At the DD-r2SCANH level, Mg3NSb (space group Pm-3m, no. 221) (at 5 GPa) shows a calculated E_g (direct) of 1.657 eV. When Mg3NSb (Pm-3m) is measured, the smallest direct gap is 1.3 eV (film, 295 K, optical absorption onset).